Simulation summary

* Pb2HfO4 (I4/mmm), at 15 GPa: revPBE0 calculated smallest direct gap 3.434 eV
* In3AlP2Sb2 (C2): PET-MAD-S 1.6+D3(BJ) (machine-learned potential) shear modulus (Hill average) 25.78 GPa, Young's modulus (Hill average) 67.16 GPa, highest zone-centre vibration of the computed cell 359.2 cm⁻¹, energy relative to the Cmm2 order 5.952 meV/atom, Poisson's ratio (Hill average) 0.303, Vickers hardness (empirical estimate) 3.893 GPa
* fcc platinum: vdW-DF-cx bulk modulus 285 GPa; vs experimental value: bulk modulus 288.4 GPa (extrapolated to 0 K)
* wurtzite cadmium selenide: r2SCAN+D3(BJ) formation energy -0.72 eV/atom; vs experimental value: formation enthalpy -147.1 kJ/mol (α, 298.15 K, third-law evaluation, Knudsen effusion vapour pressure)
* 2H-strontium nickelate, under 6 GPa pressure: DFT-PBEsol onset of strong absorption (10 per μm) 1.706 eV, reflectance at 589 nm 40.93 %, refractive index at 589 nm 3.882, extinction coefficient at 589 nm 1.565, refractive index at 193 nm 1.472, extinction coefficient at 193 nm 1.219
* Ti4Al3 (#191), +2% [11-20] uniaxial strain, lateral dimensions fixed: DFT-r2SCAN mean distance to the nearest neighbour 2.582 Å, shortest distance from Ti to its first shell of neighbours 2.274 Å, longest distance from Ti to its first shell of neighbours 3.228 Å
* NaGaTe2 (#115), -1% biaxial strain parallel to (001): vdW-DF-C09 energy relative to the unstrained cell 1.229 meV/atom, mean in-plane stress, positive in tension -0.544 GPa
* NiAl4 (I4/m), +2.4% biaxial strain in the (001) plane: DFT (LDA) density of states within about 0.2 eV of the Fermi level 0.418 states/eV per atom
* Zr2TiCo3Cu6 (#69), +1.6% biaxial strain parallel to (001): PET-OMat-S (machine-learned potential) volume 13.5 Å³/atom
* Mg2ZrCu (P4/mmm): DFT-PBEsol formation energy 0.01 eV/atom
* Al5Ga3As6Sb2 (#8): DFT-r2SCAN volume 24.4 Å³/atom
* FeCo5Ga2 (#139), +2% [100] uniaxial strain, lateral dimensions fixed: DFT-PBEsol (remark: doubtful) energy relative to the unstrained cell 4.284 meV/atom
* C2I4O2Pt2 (C2/c), at 4 GPa: r2SCAN+rVV10 mean electron effective mass 0.91 m_e
* V3PO7 (#160), parallel (FM) spin order: DFT-r2SCAN largest spin moment on one atom 1.517 μB
* NaCuSe (#67), +1% biaxial strain parallel to (001): AM05 calculated smallest direct gap 2.131 eV
* tetracyanoethylene (#14), +1.6% biaxial strain parallel to (010): r2SCAN+D3(BJ) longest distance from C to its first shell of neighbours 1.418 Å, strain normal to the (010) plane -1.257 %
* AgSn2InTe4 (#10), +3% biaxial strain parallel to (100): DFT-r2SCAN lattice constant a 7.306 Å, lattice constant b 4.526 Å, lattice constant c 7.813 Å, density 6.668 g/cm³, mean distance to the nearest neighbour 3.086 Å, shortest distance from In to its first shell of neighbours 3.073 Å
* MgZn3O4 (Pmc21), +1.5% shear strain between [010] and [001]: DFT-HSE06 calculated band gap 3.02 eV; vs experimental value: MgZn3O4 (alloy, P63mc): band gap 3.83 eV (film, optical absorption)
* LiO2I (#138): rev-vdW-DF2 (remark: without LO-TO splitting) highest zone-center phonon frequency 628 cm-1
* UNI (#129): PBEsol+U+D3(BJ) (remark: doubtful: it relaxed to a cell whose proportions differ from the given one's by over 8%) density of states within about 0.2 eV of the Fermi level 0.322 states/eV per atom, spin polarisation near the Fermi level 100 %, largest spin moment on one atom 1.753 μB
* AgCuHgSnSe4 (Ama2): SevenNet-0 (machine-learned potential) bulk modulus 39 GPa
* silica (#4): DFT (LDA) (remark: doubtful) hole mass (harmonic mean over directions) 2.250 m_e
* U2Pt2Sn (#127), strained +1.5% in shear between [100] and [001]: CHGNet 0.3.0 (machine-learned potential) energy relative to the unstrained cell 0.179 meV/atom, shear stress 0.177 GPa
* C7H6N4Se (P-1): rVV10 volume 10.8 Å³/atom
* TlIrS2 (#194): DFT (LDA) lowest optical phonon at the zone centre (negative if imaginary) 21.75 cm⁻¹
* Co3Pd5 (#123): DFT (LDA) bulk modulus 232 GPa
* Na3InCl6 (#146): DD-r2SCANH calculated band gap 7.24 eV
* Zr2Ru3PdSi2Ge (#38): HSEsol calculated band gap 0.00 eV
* Ti5MoRu4 (P4/mmm): MACE-MPA-0 (machine-learned potential) shear modulus (Hill average) 89.05 GPa, Young's modulus (Hill average) 233.9 GPa, elastic constant C11 384.7 GPa, elastic constant C12 129.1 GPa, elastic constant C13 114.6 GPa, elastic constant C33 395.2 GPa
* NiIrGe2 (P21/c), -2.25% biaxial strain in the (001) plane: BEEF-vdW calculated band gap 0.00 eV
* CoPt3 (#129): BEEF-vdW calculated band gap 0.00 eV
* PSeCl (#11): rev-vdW-DF2 lowest optical phonon at the zone centre (negative if imaginary) -65.53 cm⁻¹, onset of strong absorption (10 per μm) 1.842 eV, reflectance at 589 nm 38.60 %, refractive index at 589 nm 4.093, extinction coefficient at 589 nm 0.854, refractive index at 193 nm 1.026